Q: What does r2SCAN give for kotulskite (palladium monotelluride) (-0.75% biaxial strain parallel to (0001)) (remark: doubtful: the k-mesh, or the interpolation on it, may be too coarse)?
A: The isotropically averaged Drude plasma energy is 5.568 eV, the ħω_p,ab is 4.989 eV, the c-axis Drude plasma frequency is 6.575 eV, the product of resistivity and electron mean free path, averaged over directions is 10.74 10⁻¹⁶ Ω m², the basal-plane resistivity scaling figure of merit (ρ0λ) is 13.82 10⁻¹⁶ Ω m² and the ρ0λ along c is 7.433 10⁻¹⁶ Ω m².

Q: What does PBEsol give for rhombohedral elemental antimony (R-3m, #166) (under biaxial strain of -2.25% in the (10-10) plane, other dimensions fixed) (remark: doubtful)?
A: The isotropically averaged Drude plasma energy is 3.087 eV.

When unstrained In (I4/mmm) is measured, the plasma energy is 10.9 eV (unrestricted Drude plus two-Lorentz fit).
Task: estimate the PBE result for body-centered tetragonal indium metal ([001]–[100] shear strain: +4.5%) (remark: doubtful: the k-mesh, or the interpolation on it, may be too coarse).
Answer: isotropically averaged Drude plasma energy 10.10 eV and product of resistivity and electron mean free path, averaged over directions 7.481 10⁻¹⁶ Ω m²